Computed values

1. Sc2Zr3Zn2 in R3m, Au substituting for Zn (next to 4 Sc, 3 Zn and 4 Zr), 1 in 8: r²SCAN (remark: doubtful: the average over energy may be far from the value at the Fermi level itself, and can even change the other way) density of states within about 0.4 eV of the Fermi level 0.668 states/eV per atom
2. cubic OsBa2H6 in #225, point defect V_Os (q = 0), 36-atom cell: r²SCAN net spin moment of the cell 2 μB, largest spin moment on one atom 0.612 μB
3. orthorhombic NiTaSi in #62: r²SCAN elastic Debye temperature 436.1 K
4. tetragonal ZnRuZr2 in #123, point defect Pt_Ru, 1 in 8: PET-OMat-S (machine-learned potential) substitution energy -0.6 eV
5. tetragonal InRh4NbMg2 in #123, point defect V_Nb (q = 0), 32-atom cell: HSEsol density of states within about 0.4 eV of the Fermi level 0.252 states/eV per atom
6. Mo4As3P in Pm: vdW-DF2 density of states within about 0.4 eV of the Fermi level 0.659 states/eV per atom
7. tetragonal Ru4TaTi3 in #123: PBEsol lowest optical phonon at the zone centre (negative if imaginary) 74.89 cm⁻¹
8. tetragonal Rh5Y4Ca in #123, (110) surface plane, 9.6 Å film: HSE06 work function 3.5 eV
9. C15 Mo2Zr in #227, point defect Sc_Zr, 1 in 8: HSE06 density of states within about 0.4 eV of the Fermi level 0.442 states/eV per atom
10. Sn3Ge5SeTe7 in P1: r²SCAN calculated widest gap near the Fermi level 0.353 eV, calculated gap between filled and empty levels 0.353 eV
11. tetragonal PtRuW2 in #139: HSE06 calculated band gap 0.0 eV
12. sillimanite (Al2SiO5), vanadium dopant on a Si site, 1 in 4: r²SCAN calculated widest gap near the Fermi level 2.555 eV, calculated gap between filled and empty levels 0.802 eV [experiment: undoped Al2SiO5 (Pnma): band gap = 9.1 eV (single crystal, XPS valence edge plus core-level electron energy loss onset)]
13. hexagonal TlYMg in #189: PBEsol formation energy -0.4 eV/atom
14. CuPtSb in F-43m, neutral Cu vacancy, 24-atom cell: HSE06 density of states within about 0.4 eV of the Fermi level 0.404 states/eV per atom
15. cubic Pb3CdS4 in #221: LDA formation energy -0.6 eV/atom
16. CoSb2O3Br2, S substituting for O (site 2 of 2) in a sheet, 1 in 12: r²SCAN (remark: not the ground state; doubtful) electron affinity 4.2 eV
17. monoclinic Ti3Sc5As8 in #8: PET-MAD-S 1.6 (machine-learned potential) shear modulus (Hill average) 59.93 GPa, Young's modulus (Hill average) 147.5 GPa, highest zone-centre vibration of the computed cell 285.8 cm⁻¹, energy of mixing from ScAs and TiAs in the P63/mmc structure 38.97 meV/atom, Poisson's ratio (Hill average) 0.231, longitudinal speed of sound in a polycrystal 5.770 km/s
18. monoclinic In2BiSb3Te9 in #8, atomically thin sheet, 1 layer: r2SCAN+D3(BJ) cleavage energy 0.3 J/m2
19. 3C-metallic silver: WC (remark: doubtful) density of states within about 0.4 eV of the Fermi level 0.326 states/eV per atom
20. orthorhombic Ti2CaO4 in #63, point defect Hf_Ca, 1 in 6: r²SCAN lattice constant a 3.083 Å, lattice constant b 9.667 Å, lattice constant c 10.02 Å, mean distance from the doped site to its 6 nearest neighbours 2.151 Å, change in volume per atom -0.111 %
21. Rh2Si in Pnma, (100) surface, 5.4 Å film: r²SCAN density of states within about 0.2 eV of the Fermi level 0.681 states/eV per atom
22. tetragonal BSi2P in #122, point defect Al_B, 1 in 10: HSEsol calculated widest gap near the Fermi level 0.855 eV, calculated gap between filled and empty levels 0.855 eV
23. Ru4Ir in R-3m: r2SCAN+SOC (remark: doubtful: it includes the strain energy of another functional's geometry) formation energy 0.1 eV/atom
24. tetragonal Nb2TaGe2 in #127, (100) surface plane, 10.2 Å film: MS0 work function 4.2 eV
25. orthorhombic Mo6NbTaTi in #42, (010) surface plane, 13.3 Å film: SevenNet-0 (machine-learned potential) surface energy 2.7 J/m2
26. trigonal Pb2GeBr6 in #162, atomically thin sheet, 2 layers: HSE03 calculated smallest direct gap 3.048 eV, hole mass (harmonic mean over directions) 2.626 m_e
27. Ga2Fe3, thin film exposing the (10-11) face, about 8 Å thick, with Mo for the outermost Fe: r²SCAN magnetic moment 1.2 μB/atom
28. monoclinic ScY5P2As3Sb in #8: PBEsol formation energy -1.5 eV/atom
29. rhombohedral Sn6InCu3Au2 in #148, point defect V_Cu (q = 0) (next to 1 Au, 1 In and 6 Sn), 24-atom cell: rev-vdW-DF2 density of states within about 0.4 eV of the Fermi level 0.396 states/eV per atom
30. tetragonal Ga3AlPt4Ti4Li4 in #107: HSE06 calculated band gap 0.0 eV
31. trigonal CdTlSbCl6 in #149: PET-OMat-S (machine-learned potential) shear modulus (Hill average) 4.68 GPa, Young's modulus (Hill average) 12.71 GPa, elastic constant C11 28.32 GPa, elastic constant C12 17.94 GPa, elastic constant C13 10.26 GPa, elastic constant C33 14.29 GPa
32. antiperovskite Na3TeH, point defect V_H (q = 0), 40-atom cell, from the pure elements: MACE-MPA-0 (machine-learned potential) formation energy 1.0 eV